First-principles data

Crystal	Space group	Theory	Volume [Å^3/atom]	experiment
AgInTe2	R3m	r²SCAN+rVV10	33.6	AgInTe2 (I-42d): volume 33.02 Å³/atom (diffraction)
Pd2Pt5Al	I4/mmm	r²SCAN	14.9	-
Sr2AgRhO5	Cmcm	r²SCAN	13.1	-
In3Te2	R-3m	r²SCAN+rVV10	30.1	-
Y4CTe2S	P2/m	r²SCAN	23.8	-
ScMgPd2Al2	P-3m1	r²SCAN	16.8	-
ZrTiPdCu	P4mm	r²SCAN	16.4	-
Sc5ZrZn6	Cmmm	r²SCAN	18.5	-
Ba3ZnGa	Cmcm	r²SCAN+rVV10	38.7	-
TlCuUS3	Cmcm	r²SCAN	24.2	-
CoMnP2O7	P1	r²SCAN+U	11.1	-
Au4In2SnSb	Fmmm	r²SCAN	23.0	-